Calculated properties

At the DFT (LDA) level, monoclinic Sn2Pt2S3Se5 in Pm (remark: doubtful: it includes the strain energy of another functional's geometry) shows a formation energy of -0.41 eV atom⁻¹.

According to SCAN+rVV10, rhombohedral Sc2InGaN4 in R3m (uniaxially strained by +0.8% along [0001]) has an atomic volume of 11.2 Å³ per atom.

At the optB86b-vdW level, cubic Fe3In in Pm-3m (remark: without LO-TO splitting) shows a highest-frequency Γ mode without LO–TO splitting of 266 cm^-1.

At the DFT-PBEsol level, orthorhombic In4AlP4As in Imm2 shows a formation energy of -0.26 eV atom⁻¹.

At the PET-OMAD-S (machine-learned potential) level, monoclinic Ca2Ti2SnSiO10 in C2 ((010) plane strained biaxially by +2.25%, remaining dimensions unchanged) (remark: without LO-TO splitting) shows a highest-frequency Γ mode without LO–TO splitting of 876 cm^-1.

At the HSE06+D3(BJ) level, trigonal ZrTaSnS6 in P3m1 (at a pressure of 2 GPa) shows an atomic volume of 19.5 Å³ per atom.

At the DFT-r2SCAN level, orthorhombic Ag3Al in Pmm2 (in the unit cell of Ag3In) (remark: doubtful: the cells may differ in a second way, such as a distortion that only some of them made, so their differences needn't come from the stated change) shows an electron-phonon coupling constant λ of 0.542 and an electronic mean free path ℓ at 300 K of 10.38 nm.

At the rVV10+SOC level, cubic CrRh3 in Pm-3m shows a net spin moment of 0.31 μB per atom.

According to PET-MAD-S 1.6 (machine-learned potential), cubic ScAgCuAl in F-43m has a formation energy of -0.34 eV atom⁻¹.

At the DFT-PBEsol level, hexagonal LuPtP in P-6m2 shows an atomic volume of 17.8 Å³ per atom.

According to AM05, monoclinic Sc3HfNb2P6 in C2/m has a density of states within about 0.4 eV of the Fermi energy of 0.404 states/eV per atom.

According to DFT-PBEsol, rhombohedral Pb4SnSTe4 in R-3m has a minimum optical phonon frequency ω_min at the Γ point (imaginary modes negative) of 32.14 cm^-1 and a basal-plane (⊥ c) lattice thermal conductivity at T = 300 K of 1.158 W/(m·K).

As measured, unstrained NbC (Fm-3m) has a band gap of 0 eV (a metal, no gap). According to DFT-HSE06, rocksalt niobium(IV) carbide in Fm-3m ((110) biaxial strain, ε = +1%) has a computed E_g of 0.00 eV.

At the DFT-r2SCAN level, tetragonal Ca2CuZnO4 in P4/mmm shows a minimum optical phonon frequency ω_min at the Γ point (imaginary modes negative) of -104.8 cm^-1.

At the WC level, rhombohedral HgAl4Sb4S in R3m shows a harmonic average of the effective mass of holes over crystal directions of 0.174 m_e.

According to DFT (LDA), orthorhombic Ag3Bi in Pmmn has an atomic volume of 19.4 Å³ per atom.

According to PET-MAD-S 1.6 (machine-learned potential), tetragonal MgSc3Ir2 in P4/mmm has a formation energy of -0.79 eV atom⁻¹.

According to MACE-MPA-0 (machine-learned potential), MAX-phase Mo2GaC (remark: without LO-TO splitting) has a highest-frequency Γ mode without LO–TO splitting of 406 cm^-1.

According to DFT-r2SCAN, orthorhombic Hg4Se3S in Amm2 (uniaxially strained by -1.5% along [010]) has a maximum distance from S to its first-shell neighbors of 2.642 angstrom and an average transverse strain of 0.507 %.

At the DFT-HSE06 level, GaAl3P3Sb in Cm (remark: without LO-TO splitting) shows a highest-frequency Γ mode without LO–TO splitting of 428 cm^-1.

At the DFT-PBEsol level, orthorhombic Ta2NiIrPt2Zn2 in C222 shows an atomic volume of 14.4 Å³ per atom.

According to Hartree-Fock+SOC, high-temperature barium metasilicate has a computed lowest direct bandgap of 14.64 eV.

At the DFT-r2SCAN level, triclinic Pb4S3O5 in P1 (remark: doubtful: the cell and its end members may not have kept one structure) shows a ΔH_mix relative to PbO2 (Pbcn) and PbS2 (Pbcn) of 237.3 meV per atom.

According to MACE-MPA-0 (machine-learned potential), tetragonal SrMgZnAl2 in I-4m2 has a bulk modulus B_0 of 40 GPa.

According to vdW-DF-cx, CaH4Se2Br2 in C2/m has a harmonic average of the effective mass of holes over crystal directions of 0.957 m_e.

According to DFT-r2SCAN, Al2Ga2P3As in P3m1 (remark: without LO-TO splitting) has a highest-frequency Γ mode without LO–TO splitting of 447 cm^-1.

At the DFT-r2SCAN level, monoclinic Si6CSn2Ge3 in C2 ((001) biaxial strain, ε = -1.6%) shows a maximum distance from Ge to its first-shell neighbors of 2.523 angstrom and an out-of-plane strain normal to (001) of 0.964 %.

At the WC level, orthorhombic Cd3S2Se in Immm (at a pressure of 1.5 GPa) shows a density of states within about 0.2 eV of the Fermi energy of 0.186 states/eV per atom.

At the DFT-HSE06 level, trigonal MgHgBe2Te4 in P3m1 (in the unit cell of CdHgBe2Te4) shows a computed lowest direct bandgap of 1.551 eV.

According to GLLB-SC, Cs2Na2Mg4As3P in I4mm (at 4 GPa) has a computed E_g of 2.72 eV.

According to DFT-PBEsol, cubic LiNbOsSi in F-43m has a bulk modulus B_0 of 207 GPa.

As measured, SrN2 (I4/mmm) has a = 3.805, c = 6.296 Å (298 K, powder X-ray diffraction). According to DFT-r2SCAN, tetragonal strontium pernitride (SrN2) in I4/mmm has a unit cell dimension a of 3.806 angstrom, a lattice parameter c of 6.272 angstrom, a ρ_calc of 4.227 g/cm³ and a mean nearest-neighbour (NN) spacing of 1.667 angstrom.